First-principles data

Q: What does HSE give for cubic BaSrFeRuO6 in F-43m (superlattice period 1 + 1) (remark: not the ground state; doubtful: two programs disagree under PBEsol)?
A: The net spin moment is 0.80 μ_B/atom.

Task: estimate the GGA-PBEsol result for cubic HoGa2 in Fd-3m (remark: doubtful: the cells may be in different spin or electronic states, so their differences needn't come from the stated change).
Answer: net spin moment 1.18 μ_B/atom

Task: estimate the LDA result for TiNi2Pt2 in P2/m (1 + 1 superlattice).
Answer: net spin moment 0.12 μ_B/atom

Q: What does HISS give for paramontroseite VO2 in Pnma?
A: The net spin moment is 0.33 μ_B/atom.

Q: What does vdW-DF-C09 give for orthorhombic VWO4 in Pmn21 (superlattice period 2 + 2)?
A: The net spin moment is 0.30 μ_B/atom.

Q: What does r²SCAN give for orthorhombic Zn3Ir3Co2 in Pmmn (superlattice period 2 + 2)?
A: The net spin moment is 0.52 μ_B/atom.

Task: estimate the SCAN+rVV10 result for 1T-CrTe2.
Answer: net spin moment 0.83 μ_B/atom
As measured, CrTe2 (P-3m1) has a saturation moment per atom of 0.5667 μB.

Q: What does r²SCAN give for cubic Cr2As in Fm-3m (remark: not the ground state)?
A: The net spin moment is 2.29 μ_B/atom.

Q: What does GGA-PBEsol give for VFe2Si in F-43m (remark: doubtful)?
A: The net spin moment is 0.67 μ_B/atom.

Task: estimate the GGA-PBEsol result for rhombohedral FeCoNi3 in R3m.
Answer: net spin moment 1.19 μ_B/atom

Q: What does LAK give for inverse Heusler Fe2CoSi?
A: The net spin moment is 1.46 μ_B/atom.
Experiment gives it a saturation moment per atom of 1.248 μB (inverse Heusler Xa (Hg2CuTi type)).

Q: What does r²SCAN+rVV10 give for a sheet of NpO2F2 (two layers, parallel, O over O)?
A: The net spin moment is 0.20 μ_B/atom.

Q: What does WC give for tetragonal MnPdAl2 in P4/mmm?
A: The net spin moment is 0.51 μ_B/atom.

Q: What does GGA-PBEsol give for orthorhombic MnNbCo4 in Pmma (superlattice period 2 + 2)?
A: The net spin moment is 1.06 μ_B/atom.

Q: What does GGA-PBEsol give for Ru2CoNi2Al3 in R3m?
A: The net spin moment is 0.31 μ_B/atom.

Task: estimate the r²SCAN result for tetragonal EuFCl in P4/nmm.
Answer: net spin moment 2.33 μ_B/atom